DFT results

trigonal MgBe5S2Te4 (P3m1, no. 156) by DFT-HSE06 => calculated energy gap 1.44 eV
CdZn5O6 (P31m), on the lattice of MgZn5O6 by LMBJ => calculated energy gap 2.38 eV
CuO (F-43m), -1.2% uniaxial strain along [110] by DFT-HSE06 => calculated energy gap 0.00 eV
tetragonal Ga3P2Sb (I-4m2, no. 119), +0.8% biaxial strain parallel to (001) by HSE03 => calculated energy gap 1.03 eV; vs experiment: Ga3P2Sb (alloy, F-43m): band gap = 1.65 eV (film)
SrSnN2 (I-42d), on the lattice of CaSnN2 by PBEsol+D3(BJ) (remark: doubtful: it relaxed to a cell whose proportions differ from the given one's by over 8%) => calculated energy gap 1.67 eV
hexagonal SrCu2Ga3 (P6/mmm, no. 191) by DFT-HSE06 => calculated energy gap 0.00 eV
trigonal PbAg2Se2 (P-3m1, no. 164) by rSCAN => calculated energy gap 0.53 eV
trigonal HfZr4Se10 (P-3m1, no. 164), [11-20] axis strained uniaxially by +2% by DFT-HSE06 => calculated energy gap 0.98 eV